Calculated properties

Crystal  Space group  System  Method  Mean atomic volume [A^3/atom]  measured
intermetallic Ru2Pt  P-3m1, No. 164  -  GGA-PBEsol  13.9  -
rocksalt YAs  Fm-3m, No. 225  -1.5% biaxial strain parallel to (001)  GGA-PBE  24.1  unstrained YAs (Fm-3m): volume 24.21 Å³/atom (diffraction)
zincblende GaAs  F-43m, No. 216  +3% biaxial strain parallel to (001)  PET-MAD-S 1.6+D3(BJ) (machine-learned potential)  23.2  unstrained GaAs (F-43m): volume 22.59 Å³/atom (diffraction)
ordered Sc0.5In0.5N  P-4m2, No. 115  +1% biaxial strain parallel to (001)  PET-OMAD-S (machine-learned potential)  14.9  -
HfSiC2  P3m1, No. 156  uniaxial strain ∥ [1-100]: -0.8%  GGA-PBEsol  13.0  -
wurtzite CdS  P63mc, No. 186  -  PET-OMat-S (machine-learned potential)  26.2  volume 25.12 Å³/atom (diffraction)
hexagonal ZnS  -  +0.75% biaxial strain parallel to (0001)  LDA  18.9  unstrained ZnS (P63mc): volume 19.81 Å³/atom (diffraction)
potassium lithium telluride (KLiTe)  P4/nmm, No. 129  -  GGA-PBEsol  29.1  volume 30.12 Å³/atom (diffraction)
γ-TiCu  P4/nmm  -  GGA-PBEsol  13.8  volume 14.22 Å³/atom (diffraction)
β1-Ni3Si  -  uniaxial strain ∥ [111]: -1.6%  PET-MAD-S 1.6 (machine-learned potential)  10.3  -
3C-SiC  F-43m, No. 216  -  GGA-PBEsol  10.3  volume 10.35 Å³/atom (diffraction)
rubidium tantalum oxide (Rb3TaO8)  I-42m, No. 121  -  LDA  15.3  volume 16.76 Å³/atom (diffraction)
rocksalt SnTe  -  -  GGA-PBEsol  30.9  volume 31.55 Å³/atom (diffraction)
intermetallic MgCu2  P6/mmm, No. 191  -  PBE+D3(BJ)  13.7  MgCu2 (Fd-3m): volume 14.42 Å³/atom (diffraction)
zinc-blende BP  F-43m  at 2 GPa  GGA-PBEsol  11.4  BP (F-43m) at ambient pressure: volume 11.77 Å³/atom (diffraction)
cadmium selenide (CdSe)  Cmc21, No. 36  -  GGA-PBEsol  28.3  CdSe (P63mc): volume 28.05 Å³/atom (diffraction)
intermetallic AgAl3  Pm-3m, No. 221  -  PET-OMAD-S (machine-learned potential)  16.3  -
zinc-blende BeSe  F-43m  +0.75% uniaxial strain along [111]  LDA  16.5  -
fcc Ca  -  -  GGA-PBEsol  40.6  volume 43.63 Å³/atom (299 K, diffraction)
intermetallic TiCuAl  I4mm, No. 107  -  PET-OMAD-S (machine-learned potential)  14.1  -
TaMo  Pm-3m  -  GGA-PBE  16.9  -
TiTaNbC3  I4mm  -  GGA-PBE  10.9  -
delta′-NbN  P63/mmc, No. 194  -  SevenNet-0 (machine-learned potential)  11.0  volume 10.55 Å³/atom (diffraction)
barium lead arsenide (BaPb2As2)  P-3m1, No. 164  -  GGA-PBEsol  31.7  -
rocksalt CdTe  -  -  GGA-PBE  28.7  CdTe (F-43m): volume 34.01 Å³/atom (diffraction)
zirconium platinum germanide (ZrPtGe)  F-43m, No. 216  +2% biaxial strain parallel to (111)  MACE-MPA-0 (machine-learned potential)  20.3  unstrained ZrPtGe (Pnma): volume 16.91 Å³/atom (295 K, diffraction)
ordered Ga0.5Al0.5N  R3m, No. 160  -  PBE+D3(BJ)  11.2  -
Ti2CS  P63/mmc  -  PET-OMat-S (machine-learned potential)  12.5  volume 12.49 Å³/atom (diffraction)
cubic GaN  -  -  GFN1-xTB (tight binding)  12.9  GaN (P63mc): volume 11.52 Å³/atom (diffraction)
niobium phosphide (NbP)  I41md, No. 109  -  GGA-PBEsol  15.5  -
ε-ZrH2  I4/mmm, No. 139  15 GPa  r²SCAN  8.3  ZrH2 (I4/mmm) at ambient pressure: volume 9.25 Å³/atom (diffraction)
AuInBi  P4/nmm  -  SevenNet-0 (machine-learned potential)  27.5  -